Calculated properties

When the (110) surface of Sr2Ir in Fm-3m, no. 225 (10.1 Å thick film) is calculated with r2SCAN, the surface energy per unit area is 0.70 J/m². When the (11-20) surface of CoNiCu2 in R-3m (6.2 Å film) is calculated with PBEsol, the vacuum work function is 4.61 eV. We ran PBEsol on a neutral Sn vacancy (VSn) (site 5 of 7) in ordered Sn0.5Ge0.5 in R3m, no. 160 (periodic cell with 42 atoms) and found that its density of states N(E) averaged over approximately EF ± 0.4 eV is 0.237 states/eV per atom. We ran GAM on the (100) surface of NiZrGeAs in P4/nmm, no. 129 (3.7 Å thick film) (remark: doubtful: it includes the strain energy of another functional's geometry) and found that its surface energy per unit area is 1.27 J/m². We ran PBEsol on HfRuPtSi2 in I-4m2, no. 119 (remark: without LO-TO splitting) and found that its maximum zone-center phonon frequency (no LO-TO splitting) is 574 cm-1. We ran rev-vdW-DF2 on 3R-MoS2 in R3m and found that its orientationally averaged effective hole mass (harmonic average) is 0.751 m_0. In the lab, MoS2 (2H, P63/mmc) shows a hole mass of 0.8 m_e (in the basal plane, 20 K, ARPES). We ran r2SCAN on a neutral Se-on-S antisite in Hg4SSe3 in Pmm2 (32-atom cell) and found that its calculated energy gap between occupied and unoccupied states is 0.000 eV. We ran PBEsol+DMFT on a neutral Al vacancy (VAl) (site 1 of 2) in MnFeAl2 in I-4m2, no. 119 (periodic cell with 36 atoms) and found that its maximum dynamically screened moment of a d shell in the paramagnetic state is 3.076 Bohr magnetons and its highest instantaneous on-site magnetic moment of the d electrons is 3.322 Bohr magnetons. We ran MACE-MPA-0 (machine-learned potential) on Ni replacing In (NiIn) in rocksalt InAs in Fm-3m, no. 225 (1 out of 16) and found that its ΔE_sub is -0.30 eV. When a two-dimensional (2D) nanosheet of MgTe in R-3m, no. 166 (1 monolayer) is calculated with r2SCAN+D3(BJ), the VBM depth below vacuum is 6.27 eV. When the (11-20) surface of Ag2CuAl2 in R3m (4.3 Å film) is calculated with HISS (remark: doubtful: it includes the strain energy of another functional's geometry), the surface energy per unit area is 1.08 J/m². We ran TM on Sr4AuGa in P4/mmm, no. 123 and found that its density of states N(E) averaged over approximately EF ± 0.2 eV is 0.938 states/eV per atom. When Co replacing Rh (CoRh) in LiZrRhSn in F-43m, no. 216 (1 out of 8) is calculated with r2SCAN, the ΔE_sub is 1.51 eV. We ran PBEsol on the (110) surface of PdIrTe3 in Cmc21, no. 36 (8.0 Å thick film) and found that its surface energy per unit area is 0.79 J/m². We ran r2SCAN+SOC on Ba replacing Sr (BaSr) in SrIrRh2Ga4 in R-3m, no. 166 (1 out of 4) and found that its density of states N(E) averaged over approximately EF ± 0.4 eV is 0.383 states/eV per atom. We ran PBEsol on a neutral H interstitial in BaPt2Zn2 in I4/mmm (25-atom cell, from the pure elements) and found that its formation energy is -0.25 eV.